Computed values

r²SCAN gives the (111) facet of orthorhombic IrTi$_2$V (Ama2) (top layer TiV, then TiV and 2 Ir) an E$_{vac}$ − E$_F$ of 3.79 eV. r2SCAN+rVV10 gives the (20$\bar{1}$) facet of monoclinic GST (Cm) (top layer half a plane of Te, then Te and Ge) an E$_{vac}$ − E$_F$ of 5.12 eV. Experimentally, Ge2Sb2Te5 (metastable rock salt, Fm-3m) has a work function of 5.1 eV (film, (111) face, laser photoemission). r²SCAN gives the (001) surface of ZnFeSnO4 (Imma) (ending in Sn2O4 over Zn) an E$_{vac}$ − E$_F$ of 3.94 eV. r²SCAN predicts that the (0001) facet of trigonal BaGa$_2$Si$_2$Sr (P$\bar{3}$m1) (top layer Ga, then Si) has an E$_{vac}$ − E$_F$ of 4.80 eV. r²SCAN predicts that the (100) facet of Heusler InNi$_2$Sc (top layer half a plane of Ni, then ScIn) has an E$_{vac}$ − E$_F$ of 4.21 eV. r²SCAN gives the (10$\bar{1}$0) facet of hexagonal GaLaZn (P6$_3$/mmc) (top layer 2 La, then ZnGa) an E$_{vac}$ − E$_F$ of 2.38 eV. r²SCAN gives the (110) facet of cubic Ca$_3$Ni$_4$Si$_4$ (I$\bar{4}$3m) (top layer Ni, then Si) an E$_{vac}$ − E$_F$ of 3.70 eV. r²SCAN gives the (001) facet of orthorhombic Ag$_5$AuY$_6$ (Cmmm) (top layer half a plane of Ag, then 3 Y) an E$_{vac}$ − E$_F$ of 3.65 eV. r²SCAN gives the (111) facet of cubic europium hexaboride (Pm$\bar{3}$m) (top layer 3 B, then Eu) an E$_{vac}$ − E$_F$ of 4.41 eV. When EuB6 (Pm-3m) is measured, the work function is 4.89 eV (298 K). r²SCAN gives the (001) facet of tetragonal AgCaYZn (P4mm) (top layer half a plane of Ca, then Ag) an E$_{vac}$ − E$_F$ of 2.22 eV. r2SCAN+rVV10 gives the (110) facet of tetragonal Cu$_2$MgSnTe$_4$ (I$\bar{4}$2m) (top layer MgSnTe$_2$, then Cu$_2$Te$_2$) an E$_{vac}$ − E$_F$ of 5.11 eV. r²SCAN gives the (0001) facet of trigonal Ga$_2$LaNi$_2$Sc (P$\bar{3}$m1) (top layer NiGa, then Sc) an E$_{vac}$ − E$_F$ of 4.81 eV. r²SCAN gives the (100) facet of tetragonal B$_4$Ir$_4$Tb (P4$_2$/n) (top layer Tb, then Ir) an E$_{vac}$ − E$_F$ of 2.89 eV. r²SCAN gives the (001) facet of tetragonal ErPt$_2$Si$_2$ (I4/mmm) (top layer Si, then 2 Pt) an E$_{vac}$ − E$_F$ of 4.59 eV. r²SCAN gives monoclinic Cu₂BS₃(010) surface (Cc) (BS₂-terminated, with Cu beneath) an E$_{vac}$ − E$_F$ of 5.85 eV. r²SCAN predicts that the (100) facet of orthorhombic CaO$_6$W$_2$ (Pmn2$_1$) (top layer 2 O, then 2 W) has an E$_{vac}$ − E$_F$ of 2.56 eV.